DFT (PBE) run on VNbO4 (100) [Imm2], thickness t = 8.0 Å finished: maximum spin magnetic moment on a single atom = 1.723 Bohr magnetons
r2SCAN+SOC run on Ta2AsP [P-6m2], (11-20) surface, 5.0 Å film finished: workfunction = 4.5 eV
PET-OMAD-S (machine-learned potential) run on R8 Si [R-3], (11-20) surface, 7.0 Å film, hydrogen-capped finished: E_surf with the bulk solid and H2 molecules as reference states = 0.164 J/m2
rev-vdW-DF2 run on MnP-type PdGe [Pnma], (001) surface, 12.7 Å film finished: workfunction = 4.6 eV
HSE06 hybrid DFT run on beta-ruthenium tetraphosphide, substitutional Co impurity at the Ru site (site 1 of 2), substituted fraction x = 1/6 (remark: doubtful) finished: computed largest eigenvalue gap in the neighborhood of the Fermi level = 1.162 eV; vs observed: undoped RuP4 (h, triclinic, P-1): band gap 0.64 eV (powder, 400 to 550 K, thermal gap, twice the resistivity activation energy, resistivity vs temperature)
DFT (PBEsol) run on niobium diarsenide (NbAs2) [C2/m], (100) surface plane, thickness t = 4.1 Å finished: computed band gap = 0.0 eV; vs observed: bulk NbAs2 (C2/m): band gap 0 eV (a metal, no gap)
PET-OMat-S (machine-learned potential) run on HfSn3Se2S6, atomically thin sheet finished: average in-plane Young's modulus of the sheet = 57.75 N/m
r2SCAN meta-GGA run on TiMo3CN3 [P3m1], substitutional F impurity at the C site (next to 3 Mo and 3 Ti), 25% F doping finished: mean dopant–neighbour distance over the 6 closest atoms = 2.448 angstrom, change in cell volume per atom = 4.474 %
DFT (PBEsol) run on AlIn3P2As2 [Pm], neutral Al-on-In antisite (site 3 of 3), 32-site supercell, all Δμ = 0 relative to the elemental phases finished: formation enthalpy = -0.5 eV
DFT (PBEsol) run on In3Ga2AlP6 [P3m1], neutral vacancy on the P sublattice (site 5 of 6), supercell size: 36 atoms finished: average outward movement of the atoms coordinating the defect site = -0.261 angstrom, largest atomic shift in the host crystal = 0.392 angstrom
WC run on CsCl-type BeNi (110), thickness t = 11.0 Å finished: computed band gap = 0.0 eV
DFT (PBEsol) run on filled skutterudite LaFe4Sb12, substitutional Co impurity at the Fe site, 12.5% Co doping (remark: doubtful) finished: DOS within ~0.4 eV of E_F = 0.242 states/eV per atom, spin polarization ratio near the Fermi energy = -7.54 %
PET-OMat-S (machine-learned potential) run on MgZn4S5 [R3m] finished: enthalpy of formation = -0.9 eV/atom
r2SCAN meta-GGA run on YSc2N3 [Cmcm], C substituting for N (next to 4 Sc and 2 Y), 8.33% C (remark: doubtful) finished: total spin magnetic moment of the cell = 0.482 Bohr magnetons, maximum spin magnetic moment on a single atom = 0.169 Bohr magnetons
DFT-LDA run on ScSbSeTe2 [R3m], neutral Se vacancy, 35-atom cell, from the pure elements (remark: doubtful: it includes the strain energy of another functional's geometry) finished: formation enthalpy = 4.2 eV
DFT (PBEsol) run on Al5P2As3 [Imm2], neutral Al-on-As antisite (site 2 of 2), supercell size: 30 atoms finished: average outward movement of the atoms coordinating the defect site = 0.095 angstrom, largest atomic shift in the host crystal = 0.161 angstrom
optB88-vdW run on WP2 [C2/m], (100) surface, 11.2 Å film finished: workfunction = 4.9 eV
r2SCAN meta-GGA run on lithium thiophosphate (Li3PS4) [I-42m] finished: mean high-frequency relative permittivity = 3.918, polarization-averaged long-wavelength refractive index = 1.980, linear birefringence (e-ray index minus o-ray index) = 0.042
SevenNet-0 (machine-learned potential) run on Cs2LiAgCl4 [P4mm] finished: enthalpy of formation = -1.6 eV/atom
DFT (PBEsol) run on SiGe [P3m1], neutral Ge vacancy (site 1 of 3), under +1.5% of biaxial strain in the (0001) plane ({111} on the underlying cubic axes), 24-atom cell, Ge-rich finished: formation enthalpy = 3.1 eV
DFT (PBE) run on β-lanthanum finished: DOS within ~0.2 eV of E_F = 1.802 states/eV per atom, ⟨v_F⟩ = 4.491 10⁵ m/s
DFT-LDA run on CoNiSi4 [R-3m], neutral Si-on-Co antisite, 24-site supercell, all Δμ = 0 relative to the elemental phases (remark: doubtful: it includes the strain energy of another functional's geometry) finished: formation enthalpy = 3.5 eV
DFT (PBE) run on Pb3ZrTi2O9 [Pmm2], neutral vacancy on the O sublattice (site 5 of 6), 30-site supercell, all Δμ = 0 relative to the elemental phases finished: formation enthalpy = 5.2 eV
LDA+SOC run on AgAl [P-6m2], at a (0001) biaxial strain of -0.8% finished: DOS within ~0.4 eV of E_F = 0.249 states/eV per atom
PBE+D3 run on bismuth telluroiodide (BiTeI) [P3m1], neutral H interstitial, 27-site supercell, all Δμ = 0 relative to the elemental phases (remark: doubtful: it includes the strain energy of another functional's geometry) finished: formation enthalpy = 1.1 eV
HSE03 run on HZO (HfZrO4) [Pmmn], (010) surface plane, thickness t = 3.6 Å finished: computed band gap = 5.0 eV
DFT-LDA run on PbSb2O3S3 [Cm], substitutional Ge impurity at the Sb site, substituted fraction x = 1/6 (remark: doubtful) finished: total spin magnetic moment of the cell = 0.000 Bohr magnetons, maximum spin magnetic moment on a single atom = 0.000 Bohr magnetons
DFT (PBEsol) run on MgAg2 (001) [Cmcm], thickness t = 11.9 Å (remark: doubtful: the k-mesh, or the interpolation on it, may be too coarse) finished: workfunction = 4.3 eV
HSE06@PBE run on Ga2TeSe [Cm], sheet, 2 layers finished: computed lowest direct band-gap energy E_dir = 1.907 eV; vs observed: GaTe0.5Se0.5 (alloy, monoclinic, C2/m): band gap 1.8 eV (nanostructure, photoluminescence)
r2SCAN+SOC run on WMo2AlN4 [Cm] (remark: doubtful: it includes the strain energy of another functional's geometry) finished: enthalpy of formation = -0.5 eV/atom
GFN1-xTB (tight binding) run on Ge9Si [Cm] (remark: doubtful: the gap is so narrow that the bands may be crossed or inverted) finished: computed band gap = 0.0 eV
PBE+D3(BJ) run on Ga4TeSe3 [Cm], sheet, 2 layers finished: ionization energy = 5.2 eV